First-principles data

Q: What does r²SCAN-L give for trigonal YPd$_{2}$AlGa$_{2}$ [P-3m1]?
A: The volume is 17.8 Å³/atom.

Task: estimate the HSE06 result for tetragonal Ag$_{2}$ZnPbS$_{4}$ [I-4] (-1.5% isotropic strain within the (001) plane).
Answer: volume 23.7 Å³/atom

Task: estimate the LDA result for C40 TaSi2 [P6422].
Answer: volume 14.1 Å³/atom
In experiments on TaSi2 (P6422), the volume is 14.47 Å³/atom (diffraction).

Task: estimate the r²SCAN result for rhombohedral Ga$_{2}$Al$_{5}$As$_{4}$Sb$_{3}$ [R3m].
Answer: volume 25.5 Å³/atom

Task: estimate the LDA result for V4W [R-3m] (at 12 GPa).
Answer: volume 12.5 Å³/atom

Q: What does PBEsol give for monoclinic In$_{3}$AlAsSb$_{3}$ [Cm]?
A: The volume is 31.5 Å³/atom.

Q: What does MS-B86bl give for Al4NAs2P [R3m]?
A: The volume is 19.3 Å³/atom.

Q: What does Stillinger-Weber (force field) give for Cd2HgZnTe4 [Pm]?
A: The volume is 32.4 Å³/atom.